We ran PET-MAD-S 1.6 (machine-learned potential) on KGaPH (P3m1, trigonal) and found that its elastic stiffness constant C44 is 27.60 GPa, its Poisson's ratio (Voigt–Reuss–Hill average) is 0.214, its polycrystalline longitudinal elastic wave velocity v_l is 5.166 km s⁻¹, its isotropic aggregate V_S is 3.116 km s⁻¹ and its Debye temperature Θ_D from the average sound velocity is 379.3 K.

When GeSn2Se6 (C2/m, monoclinic) is calculated with r2SCAN+D3(BJ), the mass density is 5.720 g cm⁻³, the mean nearest-neighbour distance is 2.631 angstrom, the lattice parameter a is 14.03 angstrom, the unit-cell edge length b is 3.750 angstrom, the cell length c is 9.007 angstrom and the β angle of the conventional unit cell is 106.2 deg.

When Ge5Si (P21, monoclinic) is calculated with optB88-vdW, the electron effective mass m* is 0.11 m_e.

We ran GGA-PBEsol on CdMg4Se4Te (Imm2) and found that its lowest zone-center optical phonon frequency (negative if imaginary) is 34.00 cm^-1.

When V2Sn (I4/mmm, tetragonal) is calculated with DFT-LDA, the lowest zone-center optical phonon frequency (negative if imaginary) is 178.0 cm^-1.

We ran GGA-PBEsol on 8H-SiC (+1.5% uniaxial strain along [0001]) and found that its lowest zone-center optical phonon frequency (negative if imaginary) is 108.8 cm^-1, its orientation-averaged phonon thermal conductivity at 300 K is 320.0 W/m·K, its phonon thermal conductivity κ_ph in the plane normal to c at 300 K is 357.3 W/m·K, its lattice thermal conductivity κ_L along c at 300 K is 245.4 W/m·K and its direction-averaged lattice contribution to the thermal conductivity at 300 K with every element isotopically pure is 360.0 W/m·K. Measurements on unstrained SiC (4H, P63mc) find a thermal conductivity of 345 W/(m K) (single crystal, along c, 300 K, semi-insulating). Measurements on unstrained SiC (6H, P63mc) find a thermal conductivity of 5 W/(cm K), or 500 W/(m K). Measurements on unstrained SiC (hexagonal α, P63mc) find a thermal conductivity of 490 W/(m K) (single crystal, in the basal plane, 298 K).

When Sn2S3 (R-3m, rhombohedral) is calculated with r2SCAN+rVV10, the average volume per atom is 23.1 A^3/atom. In the lab, Sn2S3 (Pnma) shows a volume of 23.34 Å³/atom (diffraction).

We ran rev-vdW-DF2 on ScPdSn (F-43m, cubic) and found that its theoretical E_gap is 0.00 eV.

We ran r²SCAN on Ba2IrCu (R3m, rhombohedral) (-1.5% biaxial strain in the (0001) plane) and found that its out-of-plane strain ε_⊥ for the (0001) orientation is 0.507 %.

We ran r²SCAN on GeSi5 (P3m1, trigonal) (at 1.5 GPa) and found that its lattice parameter a is 3.852 angstrom, its cell length c is 9.426 angstrom, its mass density is 2.921 g cm⁻³, its mean nearest-neighbour distance is 2.348 angstrom, its shortest Si–neighbor distance in the first coordination shell is 2.338 angstrom and its distance from Si to its farthest first-shell neighbor is 2.389 angstrom.

We ran r2SCAN+D3(BJ)-ATM on Sr2HgF6 (Immm, orthorhombic) and found that its average electronic part of the relative permittivity is 2.492 and its mean long-wavelength refractive index is 1.579.

When PbVO2H (P4/mmm, tetragonal) is calculated with SOGGA (remark: not the ground state), the density of electronic states g(E) within roughly 0.2 eV on either side of the Fermi level is 0.522 states/eV per atom, the DOS spin polarization near E_F is 8.69 % and the max. atomic spin moment m_s is 0.894 Bohr magnetons.

We ran r2SCAN+SOC on HfVGe4 (C2/m, monoclinic) and found that its E_form is -0.14 eV/atom.

We ran HSE on La2Ge2Se (R-3m, rhombohedral) (at 2 GPa) and found that its density of electronic states g(E) within roughly 0.2 eV on either side of the Fermi level is 0.249 states/eV per atom.

We ran optPBE-vdW on Ta2Ir (I4/mmm) (on the lattice of Zr2Ir) and found that its density of electronic states g(E) within roughly 0.2 eV on either side of the Fermi level is 1.142 states/eV per atom and its average Fermi velocity is 3.757 10⁵ m/s.

We ran r²SCAN on AlTe (Fm-3m) (-1.5% uniaxial strain along [001]) and found that its density of electronic states g(E) within roughly 0.2 eV on either side of the Fermi level is 0.431 states/eV per atom, its average Fermi velocity is 9.847 10⁵ m/s, its total energy per atom referenced to zero strain is 1.630 meV per atom and its σ_uniaxial (tensile > 0) is -1.562 GPa.

When Ga4NAs3 (Amm2) is calculated with HSE, the average volume per atom is 19.7 A^3/atom.

When CdSe (P3121, trigonal) is calculated with rSCAN, the theoretical min. direct gap is 0.907 eV. Experimentally, CdSe (P63mc) has a band gap of 1.7 eV (bulk).

We ran vdW-DF-C09 on TiSnPtS6 (R3, rhombohedral) (+2.4% biaxial strain in the (0001) plane) (remark: doubtful: the gap is so narrow that the bands may be crossed or inverted) and found that its theoretical E_gap is 0.03 eV.

We ran SevenNet-l3i5 (machine-learned potential) on CrW3Si8 (C222, orthorhombic) and found that its B_0 is 190 GPa.

We ran DFT-LDA on HfRu2Sb2 (I4/mmm, tetragonal) and found that its average volume per atom is 19.0 A^3/atom.

When Be2SnSiAs4 (I-4, tetragonal) (-0.8% biaxial strain in the (110) plane) is calculated with PET-OMat-S (machine-learned potential) (remark: without LO-TO splitting), the highest optical phonon frequency at Γ is 558 cm^-1.

We ran rVV10 on CaClI (C2/m) (at 2 GPa) and found that its lowest zone-center optical phonon frequency (negative if imaginary) is 40.95 cm^-1.

When SiGeS2 (Cm, monoclinic) is calculated with HSE06+D3(BJ), the mixing energy relative to SiS and GeS in the Cmc21 structure is 10.29 meV per atom.

We ran PET-OMat-S (machine-learned potential) on Cd3Zn3S2Se4 (P3m1) (-1.6% uniaxial strain along [1-100]) and found that its total energy per atom referenced to zero strain is 1.076 meV per atom and its σ_uniaxial (tensile > 0) is -0.847 GPa.

We ran optPBE-vdW on Ge3Bi2Se2Te4 (R3m, rhombohedral) and found that its density of electronic states g(E) within roughly 0.4 eV on either side of the Fermi level is 0.252 states/eV per atom.

When Sr2STe (R3m, rhombohedral) is calculated with GGA-PBEsol, the lowest zone-center optical phonon frequency (negative if imaginary) is 94.25 cm^-1, the orientation-averaged phonon thermal conductivity at 300 K is 3.055 W/m·K, the phonon thermal conductivity κ_ph in the plane normal to c at 300 K is 3.122 W/m·K, the lattice thermal conductivity κ_L along c at 300 K is 2.920 W/m·K and the direction-averaged lattice contribution to the thermal conductivity at 300 K with every element isotopically pure is 3.095 W/m·K.

When ScInSe2 (P63/mmc, hexagonal) is calculated with HSE, the theoretical min. direct gap is 1.733 eV.

When Al2O3 (Cmc21) (+2% biaxial strain in the (001) plane) is calculated with rigid-ion Morse (force field), the total energy per atom referenced to zero strain is 4.594 meV per atom and the avg. in-plane stress (+ = tension) is 3.185 GPa.

When CuCd2InSe4 (Cm) (+1% biaxial strain in the (010) plane) is calculated with SevenNet-0 (machine-learned potential), the lowest zone-center optical phonon frequency (negative if imaginary) is 33.95 cm^-1.

We ran r²SCAN on Zr2Pt2GaSb (I-42d) (+1.6% uniaxial strain along [110]) (remark: doubtful) and found that its static k value is 20.4.

When thortveitite-type Sc2Si2O7 is calculated with GGA-PBEsol, the E_form is -3.25 eV/atom.